DFT results

formula & symmetry & experiment & functional & average volume per atom [Å³ per atom] \\
\hline
ordered InAs0.5P0.5 & Pna2_1, No. 33 & - & hybrid DFT (HSE06) & 27 \\
ErNbRu2 & Fm-3m & - & DFT (r2SCAN) & 17 \\
Cd2TiSnO6 & P2_1/c, No. 14 & - & HSEsol & 11 \\
A15 Nb3Ga & Pm-3n, No. 223 & volume 17.21 Å³/atom (diffraction) & DFT-PBEsol & 17 \\
Bi2SnTe4 & R-3m & - & r²SCAN+rVV10 & 34 \\
VSbO4 & I41/a & - & DFT (r2SCAN) & 12 \\
MgAl2S4 & Fd-3m & MgAl2S4 (Pnma): volume 19.10 Å³/atom (diffraction) & r²SCAN+rVV10 & 19 \\
2H-CuAlO2 & P63/mmc & volume 9.99 Å³/atom (diffraction) & hybrid DFT (HSE06) & 10 \\
WMo3Se2S6 & P-6m2 & - & HSE06+D3 & 17 \\
Ca3As2O6 & P-1, No. 2 & - & DFT (r2SCAN) & 15 \\
LiAuSn & P6_3/mmc, No. 194 & volume 19.01 Å³/atom (diffraction) & DFT (r2SCAN) & 19 \\
HfTe2O6 & C2/m, No. 12 & - & DFT (r2SCAN) & 15 \\
Mo2Ge & I4/mcm, No. 140 & - & DFT (r2SCAN) & 15 \\
Cs4FeRuO6 & P-1, No. 2 & - & r²SCAN+U & 21 \\
Ca3Mg(CO3)4 & P2_1, No. 4 & - & DFT (r2SCAN) & 12 \\
Ta9IrSb2 & I4/mmm, No. 139 & - & r²SCAN+rVV10 & 18 \\
AgIn3 & Pm-3m, No. 221 & - & DFT-PBEsol & 23 \\
Ta3O6N & Cm, No. 8 & - & hybrid DFT (HSE06) & 14 \\
Rb4Zn6Ga4SnBi8Sb4 & I-42m, No. 121 & - & DFT (r2SCAN) & 30 \\
Ta3WSe2 & P4mm, No. 99 & - & DFT (r2SCAN) & 19 \\
InGe2As & Pmn21 & - & r²SCAN+rVV10 & 25 \\
Al2TiO5 & Pnnm, No. 58 & - & DFT (r2SCAN) & 12 \\
MgInGaTe2Se2 & R3m & - & r²SCAN+rVV10 & 29 \\
NbSbO5 & P21/c & - & hybrid DFT (HSE06) & 12 \\
ZnSb3O8 & Immm, No. 71 & - & DFT (r2SCAN) & 12 \\
Li5SrMgBi3 & R3m, No. 160 & - & HSE06+D3 & 21 \\
CsAsO3 & P2_1/c, No. 14 & - & DFT (r2SCAN) & 20 \\
CaDy2Ta2WN6 & C222_1, No. 20 & - & DFT (r2SCAN) & 12 \\
BaPbV2O7 & Cc, No. 9 & - & r²SCAN+rVV10 & 15 \\
Y3CNS & P3m1 & - & HSEsol & 17 \\
ordered Hf0.5Ti0.5Ge2 & F222, No. 22 & - & DFT (r2SCAN) & 17 \\
ordered ZrAs0.25P0.75 & P-6m2, No. 187 & - & DFT (r2SCAN) & 19 \\